DFT results

## ScPO4 in I-4, +2.4% biaxial strain in the (001) plane
GGA-PBEsol results
remark: doubtful
hole mass (harmonic mean over directions): 1.952 m_e

## 2H beta-GaSe, [1-100], [0001] shear strain component = +3.38%
PBE+D3(BJ) results
remark: without LO-TO splitting
highest zone-center phonon: 304 cm⁻¹
measured: unstrained GaSe (hexagonal layered (beta), P63/mmc): highest zone-centre phonon = 306.4 cm⁻¹ (single crystal, Raman scattering)

## trigonal GeBi2Sb2Te7 in P-3m1, No. 164, (0001) in-plane biaxial strain of +3%, no out-of-plane cell relaxation
GLLB-SC results
theoretical band gap: 0.6 eV

## SnSiGe2 in Pm
GGA-PBE results
theoretical band gap: 0.0 eV

## orthorhombic Zn5SSe2Te2 in Imm2, No. 44, -1.6% uniaxial deformation along [100]
GGA-PBEsol results
volume: 24 Å³ per atom

## cubic intermetallic ScAuCdAl in F-43m, No. 216
PET-OMat-S (machine-learned potential) results
volume: 19 Å³ per atom

## monoclinic ordered GeS0.25Se0.75 in Pm, No. 6, (001) plane strained biaxially by -1%
rev-vdW-DF2 results
longest distance from Ge to its first shell of neighbours: 2.601 Å
strain normal to the (001) plane: 0.358 %

## monoclinic Cd4P6ICl in C2, No. 5, (010) plane strained biaxially by -0.8%
r²SCAN results
volume: 23 Å³ per atom

## hexagonal CsBa2AsBr2 in P-6m2, No. 187
GGA-PBE results
formation energy: -1.7 eV per atom

## rhombohedral indium gallium aluminum phosphide In3GaAlP5 in R3m, No. 160
GGA-PBEsol results
formation energy: -0.3 eV per atom

## Cu3Mg2CdSb4 in P-42m
GGA-PBEsol results
volume: 24 Å³ per atom

## Co3Cu3Cd2N2 in P-4m2, +2.4% biaxial strain in the (001) plane, other dimensions held
GGA-PBE results
density of states within about 0.2 eV of the Fermi level: 0.496 states/eV per atom
spin polarisation near the Fermi level: -48.52 %
largest spin moment on one atom: 1.057 μB
energy relative to the unstrained cell: 14.66 meV/atom
mean in-plane stress, positive in tension: 7.707 GPa

## tetragonal Hf2SnSiO8 in I-4m2, No. 119
GGA-PBE results
elastic constant C44: 58.88 GPa

## monoclinic ordered In0.5Ga0.5P in Cm, No. 8, P = 0.5 GPa
r²SCAN results
theoretical band gap: 1.6 eV
measured: In0.5Ga0.5P (alloy, F-43m) at ambient pressure: band gap = 1.9 eV (298 K, direct, random alloy (disordered Ga/In))

## Ba2SnO4 in I4/mmm
MACE-MPA-0 (machine-learned potential) results
volume: 17 Å³ per atom
measured: volume = 16.17 Å³/atom (diffraction)

## hexagonal SbNbTe4 in P-6m2, No. 187
LDA results
formation energy: -0.2 eV per atom

## monoclinic magnesium copper gallium oxide Mg4CuGaO6 in P2/m, No. 10, P = 4 GPa
mBJ results
electron effective mass: 0.52 electron masses

## monoclinic Ge5SnSiC5 in Pm, No. 6
GGA-PBEsol results
shortest distance from C to its first shell of neighbours: 1.562 Å
longest distance from C to its first shell of neighbours: 2.097 Å

## monoclinic hafnium zirconium nitride Hf5ZrN6 in P2/m, No. 10, +0.5% uniaxial deformation along [010]
GGA-PBEsol results
density of states within about 0.4 eV of the Fermi level: 0.297 states/eV per atom
energy relative to the unstrained cell: 0.321 meV/atom
uniaxial stress, positive in tension: 1.828 GPa

## trigonal ordered Ge0.2Si0.8C in P3m1, No. 156
PET-MAD-S 1.6 (machine-learned potential) results
bulk modulus: 203 GPa

## Heusler TiFe2Sn, (001) plane strained biaxially by -1.6%
r²SCAN results
remark: without LO-TO splitting
highest zone-center phonon: 293 cm⁻¹

## triclinic barium vanadium molybdenum oxide Ba3V2MoO9 in P1, No. 1
PBE+U results
largest spin moment on one atom: 1.830 μB

## rhombohedral intermetallic NiMn in R-3m, No. 166
PET-OMat-S (machine-learned potential) results
formation energy: 0.1 eV per atom

## orthorhombic SnSi3C2Ge2 in Pmm2, No. 25
PW91 results
density of states within about 0.2 eV of the Fermi level: 0.228 states/eV per atom